DFT results

## PbSi3Ge4 (Amm2)
SevenNet-0 (machine-learned potential) results
bulk modulus: 50 GPa

## YScAlN3 (P3m1)
optB88-vdW results
bulk modulus: 190 GPa

## wurtzite CdS (P63mc), +1% biaxial strain in the (0001) plane
LDA results
mean atomic volume: 24 Å^3/atom
measured: unstrained CdS (P63mc): volume 25.12 Å³/atom (diffraction)

## rock-salt ScN (Fm-3m), ε_biax = +1.5% in the (001) plane
TPSS results
strain energy Es: 6.362 meV per atom
⟨σ∥⟩ (tension positive): 6.381 GPa

## LaAgO2 (R-3m), +2% uniaxial strain parallel to [0001]
PBEsol results
strain energy Es: 3.423 meV per atom
uniaxial stress (tension positive): 2.968 GPa

## Sc2GeSnO7 (Cm)
LDA results
electron band mass: 0.51 m0

## Hf2Zr2S3Se5, 2D sheet
HSE06 results
ionization potential (IP): 6.2 eV

## AlGe2TaO6 (Fm-3m)
LDA results
calculated Eg (direct): 2.006 eV

## TaNbC2 (Pmma)
PBE results
mass per unit volume: 9.364 g/cm3
mean distance to the closest neighbouring atom: 2.137 angstrom
lattice parameter a: 4.436 angstrom
cell parameter along the b axis: 3.709 angstrom
c lattice constant: 6.421 angstrom
C-site bond length averaged over the 4 nearest neighbours: 2.160 angstrom

## Sn2PbSi (P21/m)
r²SCAN results
mass per unit volume: 6.034 g/cm3
mean distance to the closest neighbouring atom: 2.638 angstrom
lattice parameter a: 7.863 angstrom
cell parameter along the b axis: 4.468 angstrom
c lattice constant: 7.873 angstrom
β angle of the conventional unit cell: 109.8 °

## IrMn (P4/mmm)
PBEsol results
density of electronic states g(E) within roughly 0.2 eV on either side of the Fermi level: 0.970 states/eV per atom
average vF: 4.908 10⁵ m/s
near-EF spin polarization: 11.94 %

## BiTaBr8 (P2/m)
HSE06@PBE results
calculated energy band gap: 1.5 eV

## Ni3Pd (Pmm2)
PET-OMat-S (machine-learned potential) results
ΔHf: 0.1 eV per atom

## La4LuSc3O12 (P-1)
PBE0 results
calculated energy band gap: 6.6 eV

## diamond (C), under biaxial strain of -3% in the (001) plane, other dimensions fixed
PBE results
hole effective mass (harmonic mean over directions): 0.331 m0
strain energy Es: 41.24 meV per atom
⟨σ∥⟩ (tension positive): -39.88 GPa
measured: unstrained C (diamond, Fd-3m): hole mass 1.1 m_e (300 K)

## SnSiSSe3, 2D sheet, lattice fixed to that of SnGeSSe3
PBEsol results
remark: doubtful
ionization potential (IP): 6.0 eV

## Cd2ZnTe3 (I-4m2), at 1 gigapascals
PBEsol results
calculated energy band gap: 0.8 eV

## IrOS (Cmmm)
PBE results
mean atomic volume: 14 Å^3/atom

## WSSe (P3m1)
HSE06@PBE results
calculated energy band gap: 1.1 eV
measured: WSSe (P3m1): optical gap 1.89 eV (film, 1 layer, 4 K, reflectance contrast and photoluminescence)

## BaTiO3 (Pm-3m), on the lattice of SrTiO3
optB88-vdW results
calculated Eg (direct): 1.938 eV
measured: unstrained BaTiO3 (Pm-3m): band gap 3.41 eV (thermal gap from high-temperature equilibrium conductivity (above 600 C), conductivity minimum vs PO2)

## PdPtS4O10 (P-1)
HSE06@PBE results
calculated energy band gap: 2.0 eV

## gamma-TiH (P4_2/mmc)
MS2 results
density of electronic states g(E) within roughly 0.2 eV on either side of the Fermi level: 0.481 states/eV per atom
average vF: 2.818 10⁵ m/s

## Rb2Au2Zr2PN3 (Fmm2)
PBEsol results
mass per unit volume: 5.461 g/cm3
mean distance to the closest neighbouring atom: 2.223 angstrom
lattice parameter a: 7.064 angstrom
cell parameter along the b axis: 8.630 angstrom
c lattice constant: 16.37 angstrom
Zr-site bond length averaged over the 3 nearest neighbours: 2.046 angstrom

## TaGe2Sb (R3m)
PBEsol results
mean atomic volume: 20 Å^3/atom